DFT results

Crystal	Space group	System	Method	Remark	Result	lab value
SrPbO2	Pma2	-	PBEsol	-	formation energy -1.97 eV/atom	-
zinc-blende ScN	-	-	MACE-MPA-0 (machine-learned potential)	without LO-TO splitting	highest zone-center phonon 442 cm-1	ScN (Fm-3m): highest zone-centre phonon 340.7 cm⁻¹ (film, spectroscopic ellipsometry)
Th₂N₂S	I4/mmm	-	mBJ	doubtful	hole mass (harmonic mean over directions) 1.004 m_e	-
paraelectric LiTaO₃	-	-	PBEsol	-	bulk modulus 158 GPa	LiTaO3 (trigonal, R3c): bulk modulus 126.36 GPa (298 K, adiabatic, Hill average of single-crystal elastic constants)
ordered Ta₁.₅Nb₀.₅Se₅	Pm	-	PBEsol	-	formation energy -0.38 eV/atom	-
HfSSe	-	2D form	r2SCAN	-	electron affinity 5.13 eV	-
cubic ZrO₂	Fm3̄m	-	r2SCAN+SOC	-	electron effective mass 0.85 m_e	-
TiMo2Si6	C222	-	r2SCAN	doubtful: it includes the strain energy of another functional's geometry	formation energy -0.46 eV/atom	-
Mg2CdZn5O8	R3m	-0.75% biaxial strain in the (0001) plane	PBE	-	theoretical smallest direct gap 0.338 eV	-
high-temperature tetragonal NbPO₅	-	started as P4/nmm	PBEsol	-	density 3.998 g/cm³; mean distance to the nearest neighbour 1.604 Å; lattice constant a 6.451 Å; lattice constant c 4.069 Å; shortest distance from Nb to another atom 1.772 Å	-
NiCrO4	Pnma	-	PBEsol	doubtful	largest spin moment on one atom 1.429 μB	-
ordered MgSn₀.₅Si₀.₅N₂	I4̄	at 2 GPa	PBEsol	-	change in volume -1.269 %	-